LDA gives body-centered cubic vanadium a volume of 12.5 Å³/atom. When V (Im-3m) is measured, the volume is 13.85 Å³/atom (300 K, diffraction). optB88-vdW predicts that LaBrI2 [Cmcm] has a lowest optical phonon at the zone centre (negative if imaginary) of 48.39 cm⁻¹.